Simulation summary

[PET-OMAD-S (machine-learned potential)] orthorhombic RbSnH [Ama2, no. 40] (remark: without LO-TO splitting): maximum zone-center phonon frequency (no LO-TO splitting) = 1470 cm^-1
[PBEsol] full-Heusler NbFe₂Al [Fm3̄m, no. 225], +2% biaxial strain in the (110) plane (remark: without LO-TO splitting): maximum zone-center phonon frequency (no LO-TO splitting) = 349 cm^-1
[r2SCAN+D3(BJ)] hexagonal BaZnOTe [P6₃mc, no. 186] (remark: without LO-TO splitting): maximum zone-center phonon frequency (no LO-TO splitting) = 578 cm^-1
[PBEsol] monoclinic SnO₂ [P2₁/c, no. 14] (remark: without LO-TO splitting): maximum zone-center phonon frequency (no LO-TO splitting) = 655 cm^-1; vs experimental value: SnO2 (rutile, P42/mnm): highest zone-centre phonon = 777 cm⁻¹ (single crystal, B2g mode)
[PET-OMat-S (machine-learned potential)] orthorhombic BiCuO₄ [Cmmm, no. 65], +1% biaxial strain in the (001) plane (remark: without LO-TO splitting): maximum zone-center phonon frequency (no LO-TO splitting) = 523 cm^-1
[PET-OMAD-S+D3(BJ) (machine-learned potential)] rhombohedral Bi₃GaSe₆ [R3m, no. 160], on the lattice of Bi3InSe6 (remark: without LO-TO splitting): maximum zone-center phonon frequency (no LO-TO splitting) = 196 cm^-1
[r2SCAN+D3(BJ)] trigonal AlSnSe₃ [P3̄1m, no. 162], on the lattice of InSnSe3 (remark: without LO-TO splitting): maximum zone-center phonon frequency (no LO-TO splitting) = 289 cm^-1
[LDA] rhombohedral CdGaAsTe [R3m, no. 160] (remark: without LO-TO splitting): maximum zone-center phonon frequency (no LO-TO splitting) = 230 cm^-1
[PBEsol] rhombohedral Ga₅P₃AsSb [R3m, no. 160] (remark: without LO-TO splitting): maximum zone-center phonon frequency (no LO-TO splitting) = 359 cm^-1
[PBEsol] monoclinic Zn₇S₂Se₂Te₃ [C2/m, no. 12] (remark: without LO-TO splitting): maximum zone-center phonon frequency (no LO-TO splitting) = 238 cm^-1
[PBEsol] orthorhombic WTaMo₄ [Cmmm, no. 65] (remark: without LO-TO splitting): maximum zone-center phonon frequency (no LO-TO splitting) = 278 cm^-1
[HSE06] rhombohedral La₂CoNiO₆ [R3̄, no. 148] (remark: without LO-TO splitting): maximum zone-center phonon frequency (no LO-TO splitting) = 629 cm^-1
[PBEsol] cubic TaNiGa [F4̄3m, no. 216], +1% biaxial strain in the (001) plane (remark: without LO-TO splitting): maximum zone-center phonon frequency (no LO-TO splitting) = 270 cm^-1
[MACE-MPA-0 (machine-learned potential)] delta-Al₃Ni₂, +1.5% shear strain between [0001] and [11-20] (remark: without LO-TO splitting): maximum zone-center phonon frequency (no LO-TO splitting) = 361 cm^-1
[HSE06] TiAu2 [I4/mmm] (remark: without LO-TO splitting): maximum zone-center phonon frequency (no LO-TO splitting) = 222 cm^-1
[EAM (force field)] tetragonal TaW₃ [P4/mmm, no. 123] (remark: without LO-TO splitting): maximum zone-center phonon frequency (no LO-TO splitting) = 219 cm^-1
[r2SCAN] CsPbInCl6 [P312] (remark: without LO-TO splitting): maximum zone-center phonon frequency (no LO-TO splitting) = 262 cm^-1
[LDA] tetragonal RhPdZnAl [P4mm, no. 99], at 12 GPa (remark: without LO-TO splitting): maximum zone-center phonon frequency (no LO-TO splitting) = 370 cm^-1
[rigid-ion Morse (force field)] B8 BaO, +1.2% uniaxial strain along [1-100] (remark: without LO-TO splitting): maximum zone-center phonon frequency (no LO-TO splitting) = 462 cm^-1; vs experimental value: unstrained BaO (Fm-3m): highest zone-centre phonon = 146 cm⁻¹ (infrared TO mode)
[PBEsol] tetragonal YC₂ [I4/mmm, no. 139], -2% biaxial strain in the (001) plane (remark: without LO-TO splitting): maximum zone-center phonon frequency (no LO-TO splitting) = 1637 cm^-1
[PET-OMat-S+D3(BJ) (machine-learned potential)] tetragonal Bi₂O₂BrI [P4mm, no. 99] (remark: without LO-TO splitting): maximum zone-center phonon frequency (no LO-TO splitting) = 453 cm^-1
[HSE06] tetragonal Cu₂NiPt [P4/mmm, no. 123] (remark: without LO-TO splitting): maximum zone-center phonon frequency (no LO-TO splitting) = 239 cm^-1
[HSE06] orthorhombic MgVO₃ [Cmcm, no. 63], -3% uniaxial strain along [001] (remark: without LO-TO splitting): maximum zone-center phonon frequency (no LO-TO splitting) = 1019 cm^-1
[SevenNet-l3i5+D3(BJ) (machine-learned potential)] monoclinic Cd₂GeO₄ [C2/m, no. 12] (remark: without LO-TO splitting): maximum zone-center phonon frequency (no LO-TO splitting) = 647 cm^-1
[PBEsol] tetragonal BaRu₂C₂ [I4/mmm, no. 139], on the lattice of BaFe2C2 (remark: without LO-TO splitting): maximum zone-center phonon frequency (no LO-TO splitting) = 570 cm^-1
[optB88-vdW] trigonal GaAl₂BAs₄ [P3m1, no. 156] (remark: without LO-TO splitting): maximum zone-center phonon frequency (no LO-TO splitting) = 586 cm^-1
[r2SCAN] tetragonal CoO [P4₂/mmc, no. 131] (remark: doubtful: it relaxed to a cell whose proportions differ from the given one's by over 8%; without LO-TO splitting): maximum zone-center phonon frequency (no LO-TO splitting) = 738 cm^-1; vs experimental value: CoO (Fm-3m): highest zone-centre phonon = 335.2 cm⁻¹ (295 K, infrared reflectivity)
[HSE06] rhombohedral LaBiSc₂O₆ [R3, no. 146], on the lattice of LaBiAl2O6 (remark: without LO-TO splitting): maximum zone-center phonon frequency (no LO-TO splitting) = 909 cm^-1
[PET-OMat-S (machine-learned potential)] orthorhombic WRu [Pmma, no. 51], on the lattice of WPt (remark: without LO-TO splitting): maximum zone-center phonon frequency (no LO-TO splitting) = 182 cm^-1
[BEEF-vdW] tetragonal NbCu₃ [P4/mmm, no. 123] (remark: without LO-TO splitting): maximum zone-center phonon frequency (no LO-TO splitting) = 232 cm^-1
[PBEsol] CsMg4PAs2 [P4/mmm] (remark: without LO-TO splitting): maximum zone-center phonon frequency (no LO-TO splitting) = 317 cm^-1
[HSE06] orthorhombic V₂Co₃Ni [Cmmm, no. 65], at 5 GPa (remark: without LO-TO splitting): maximum zone-center phonon frequency (no LO-TO splitting) = 337 cm^-1